Calculations on monoclinic ordered PbS0.5Te0.5 (C2/m) (ordered variant in R-3m) with revPBE (remark: doubtful: it includes the strain energy of another functional's geometry) yield an energy relative to the C2/m order of -15.89 meV/atom.
With DFT-PBE, we obtain for cubic lanthanum aluminate (biaxially strained by -1% in the (001) plane) an energy relative to the unstrained cell of 2.717 meV/atom and a mean in-plane stress, positive in tension of -3.804 GPa.
With PBE+D3(BJ), we obtain for InGa3Se3S (P3m1) (+1.2% biaxial strain in the (0001) plane) a volume of 25 Å³/atom.
Calculations on a freestanding sheet of GeSb2Se2Te2 (uniaxial ΔL/L0 = -2% along the in-plane direction orthogonal to a shortest lattice vector) with DFT (LDA) (remark: doubtful) yield an electron affinity of 4.1 eV.
Calculations on α-quartz silica with revPBE yield a formation energy of -2.7 eV/atom. When it is measured, the formation enthalpy is -911 kJ/mol, or -3.15 eV/atom (α-quartz, 298 K).
With DFT-PBEsol, we obtain for HfTi5O6 (P-6) a computed band gap of 0.0 eV.
Calculations on a sheet of GaSe (on the lattice of GaS) with RPBE+D3+SOC yield an ionization energy of 5.4 eV.
With DFT-PBE, we obtain for SrGeO3 (R32) (at 10 GPa) a change in volume of -6.869 %.
Calculations on 2H-barium manganite (P6_3/mmc) (biaxially strained by -2% in the (10-10) plane) with DFT-PBEsol (remark: not the ground state) yield a largest spin moment on one atom of 2.215 μB, an energy relative to the unstrained cell of 5.116 meV/atom and a mean in-plane stress, positive in tension of 0.348 GPa. In experiments on unstrained BaMnO3 (P63/mmc), the ordered moment is 1.31 μB (for Mn, 1.7 K, neutron powder diffraction).
Calculations on monoclinic cobalt monogermanide (biaxially strained by -1.2% in the (001) plane) with DFT-PBEsol yield a volume of 13 Å³/atom.
With DFT-r2SCAN, we obtain for trigonal AlLuO3 (P3m1) a computed band gap of 3.0 eV.
Calculations on monoclinic ordered Ga0.2Al0.8As (Cm) with DFT-PBEsol yield a computed band gap of 1.3 eV.
Calculations on a freestanding sheet of antimony oxysulfide (uniaxial ΔL/L0 = +2.4% along the in-plane direction orthogonal to a shortest lattice vector) with DFT-HSE06 yield an electron affinity of 3.1 eV.
With LAK, we obtain for CoPtNi2 (C2/m) a net magnetic moment of 1.0 μB/atom.
With optB88-vdW, we obtain for monoclinic ordered Hf0.5Ti0.5O2 (C2/m) (biaxially strained by +2% in the (010) plane) a computed smallest direct gap of 2.909 eV.
Calculations on orthorhombic ordered In0.5Ga0.5N (Pmn2_1) (biaxially strained by +2% in the (001) plane) with DFT-PBE (remark: doubtful: the gap is so narrow that the bands may be inverted) yield a mean electron effective mass of 0.04 m_e.